DFT results

Task: estimate the rVV10 result for Mn2AlB2 MAB phase (Cmmm).
Answer: DOS within ~0.2 eV of EF 0.516 states/eV per atom, degree of spin polarisation around EF 18.02 % and max. atomic spin moment ms 0.358 Bohr magnetons
Experimentally, it has an ordered moment of 0.71 μB (for Mn, 1.6 K, neutron powder diffraction).